Simulation summary

When ScAuGa (space group P63mc) (+0.8% biaxial strain in the (0001) plane) is calculated with PBE, the V/N is 18.7 Å^3/atom.
We ran PET-OMAD-S (machine-learned potential) on alpha-molybdenum disilicide (space group No. 139) (uniaxial strain ∥ [110]: +1.6%) and found that its V/N is 13.4 Å^3/atom. In the lab, unstrained MoSi2 (I4/mmm) shows a volume of 13.42 Å³/atom (diffraction).
We ran PBE+D3(BJ) on CuGaCl4 (space group No. 10) and found that its V/N is 21.2 Å^3/atom. When CuGaCl4 (P-42c) is measured, the volume is 24.90 Å³/atom (288 K, diffraction).
When CoAgP4 (space group P21/c) is calculated with SevenNet-l3i5 (machine-learned potential), the V/N is 15.7 Å^3/atom.
We ran PBE+D3 on cesium lead chloride (CsPbCl3) (space group No. 38) and found that its V/N is 36.8 Å^3/atom. As measured, CsPbCl3 (Pm-3m) has a volume of 35.22 Å³/atom (diffraction).
We ran CHGNet 0.3.0 (machine-learned potential) on Sc2InHf2N5 (space group No. 166) and found that its V/N is 13.5 Å^3/atom.
When Cd5S4Se (space group No. 160) is calculated with PET-OMAD-S (machine-learned potential), the V/N is 25.4 Å^3/atom.
When CaFe2P2 (space group No. 139) is calculated with r²SCAN, the V/N is 14.3 Å^3/atom. Experiment gives CaFe2P2 (I4/mmm) a volume of 14.84 Å³/atom (diffraction).
We ran PET-OMAD-S (machine-learned potential) on Mg3Zn2CdS3Se3 (space group No. 157) (uniaxial strain ∥ [0001]: +2.4%) and found that its V/N is 23.6 Å^3/atom.
We ran PET-OMat-S (machine-learned potential) on MnZn3 (space group No. 123) (+1.5% biaxial strain parallel to (100)) and found that its V/N is 13.1 Å^3/atom. Experimentally, unstrained MnZn3 (Pm-3m) has a volume of 14.38 Å³/atom (diffraction).
When ZrTaNbN3 (space group No. 38) (uniaxial strain ∥ [100]: +1.5%) is calculated with PET-OMat-S (machine-learned potential), the V/N is 11.3 Å^3/atom.
We ran PBE on ZrTiN2 (space group R-3m) and found that its V/N is 10.9 Å^3/atom.
When Pb3C2Ge (space group No. 44) is calculated with PET-OMat-S (machine-learned potential), the V/N is 23.3 Å^3/atom.
When GeSiO4 (space group No. 14) (uniaxial strain ∥ [100]: +1%) is calculated with PBE, the V/N is 8.8 Å^3/atom.
We ran PBE on SrNdZnTaO6 (space group F-43m) (remark: not the ground state) and found that its V/N is 13.0 Å^3/atom.
When Ti3C2Ge (space group P63/mmc) (-0.75% biaxial strain in the (0001) plane) is calculated with MACE-MPA-0 (machine-learned potential), the V/N is 12.2 Å^3/atom.
We ran PBE on Sr2PdZnSi6 (space group No. 8) and found that its V/N is 19.1 Å^3/atom.
We ran GFN1-xTB (tight binding) on 6H-silicon carbide (-2% biaxial strain parallel to (0001)) and found that its V/N is 10.9 Å^3/atom. In experiments on unstrained SiC (6-layer polytype, P63mc), the volume is 10.36 Å³/atom (diffraction).
When MgAg2In (space group No. 225) is calculated with r²SCAN, the V/N is 18.7 Å^3/atom.
We ran PBEsol on Na2AgAl3O6 (space group No. 12) (C2/m-ordered, unlike-pair fraction 56%) and found that its V/N is 9.9 Å^3/atom.
When W (space group Im-3m) (-1.5% biaxial strain in the (001) plane) is calculated with r²SCAN, the V/N is 15.4 Å^3/atom. Measurements on unstrained W (Im-3m) find a volume of 15.85 Å³/atom (298 K, diffraction).
We ran GFN1-xTB (tight binding) on GaAl2As3 (space group No. 156) (+0.5% biaxial strain parallel to (0001)) and found that its V/N is 22.6 Å^3/atom.
We ran LAK on YNiC2 (space group Amm2) (-2% biaxial strain in the (001) plane) and found that its V/N is 12.2 Å^3/atom.
When Ga2NP (space group No. 156) (uniaxial strain ∥ [0001]: +2.4%) is calculated with LDA, the V/N is 15.5 Å^3/atom.
When GeSi3C4 (space group No. 156) is calculated with PBE, the V/N is 10.9 Å^3/atom.
We ran r²SCAN on perovskite MgCNi3 (pressurized to 9 GPa) and found that its V/N is 10.4 Å^3/atom.
We ran PBEsol on Y2ZrO5 (space group No. 15) and found that its V/N is 14.0 Å^3/atom.
We ran PBE on Hf4Zr6Cr3Ge (space group No. 194) and found that its V/N is 20.2 Å^3/atom.
When Sr2HfRuO6 (space group P4/mmm) is calculated with SevenNet-l3i5 (machine-learned potential), the V/N is 13.4 Å^3/atom.
When cesium auride (CsAu) (space group No. 221) is calculated with PBE, the V/N is 41.8 Å^3/atom. In experiments on it, the volume is 38.60 Å³/atom (293 K, diffraction).
When HfTiV2O8 (space group No. 6) (+2.4% biaxial strain parallel to (010)) is calculated with PBEsol, the V/N is 17.4 Å^3/atom.
We ran PBEsol on In2Sn2O7 (space group No. 227) (pressurized to 6 GPa) and found that its V/N is 11.9 Å^3/atom.